Simulation summary

PET-OMAD-S (machine-learned potential) predicts that CaIn2SiO6 (No. 9) (-2.4% (001) biaxial strain) has a volume of 13 Å³ per atom.
WC predicts that LaZn3Al (No. 107) ([110] axis strained uniaxially by +1.6%) has a volume of 19 Å³ per atom.
r²SCAN predicts that LaCrO4 (No. 88) has a volume of 13 Å³ per atom.
vdW-DF2 gives Cd6SSeTe4 (No. 8) a volume of 37 Å³ per atom.
Experimentally, TiO2 (P21/c) has a volume of 8.68 Å³/atom (diffraction). GGA-PBEsol predicts that baddeleyite-type TiO2 (No. 14) has a volume of 10 Å³ per atom.
rev-vdW-DF2 predicts that TaRe2S4Se2 (P3m1) has a volume of 20 Å³ per atom.
GGA-PBEsol predicts that BaRa2Sc3Si3H3 (No. 146) (remark: doubtful: it relaxed to a cell whose proportions differ from the given one's by over 8%) has a volume of 23 Å³ per atom.
Measurements on TiPd3 (Pm-3m) find a volume of 13.94 Å³/atom (diffraction). LDA gives L12 TiPd3 a volume of 14 Å³ per atom.
HSE gives Ba2ZrS2Te2 (No. 139) a volume of 32 Å³ per atom.
GGA-PBEsol predicts that GeHf2C2Sn (I-4m2) has a volume of 19 Å³ per atom.
GGA-PBEsol predicts that Ta2Au2C (No. 166) has a volume of 15 Å³ per atom.
GGA-PBEsol gives TaSi (Cmmm) a volume of 15 Å³ per atom.
In experiments on PtSi (Pnma), the volume is 14.79 Å³/atom (diffraction). r²SCAN predicts that PtSi (No. 12) has a volume of 16 Å³ per atom.
PET-OMat-S (machine-learned potential) gives Li4AuCu3 (No. 25) a volume of 14 Å³ per atom.
r²SCAN gives Ba2Ru3O8 (No. 12) (-1.2% (001) biaxial strain) a volume of 15 Å³ per atom.
LDA predicts that ordered PtGe0.5Si0.5 (No. 129) has a volume of 15 Å³ per atom.
r2SCAN+SOC gives PdPtAuZn (No. 139) a volume of 15 Å³ per atom.
Experiment gives C7BrF4N (Pna21) at ambient pressure a volume of 14.34 Å³/atom (180 K, diffraction). LDA gives C7BrF4N (No. 33) (at a pressure of 3 GPa) a volume of 11 Å³ per atom.
r2SCAN+rVV10 predicts that GeSiC (P-3m1) has a volume of 15 Å³ per atom.
MACE-MPA-0 (machine-learned potential) gives Ba2CoAuN (No. 123) a volume of 25 Å³ per atom.
Experimentally, BaFeO3 (R3m) has a volume of 13.08 Å³/atom (293 K, diffraction). r²SCAN gives cubic BaFeO3 a volume of 12 Å³ per atom.
LDA predicts that Sn3Cl2Br4 (No. 164) has a volume of 30 Å³ per atom.
HSE gives FeRuPt4Ni4 (No. 99) (+1.5% (110) biaxial strain) (remark: doubtful) a volume of 13 Å³ per atom.
GGA-PBEsol predicts that MoCu2 (No. 139) has a volume of 13 Å³ per atom.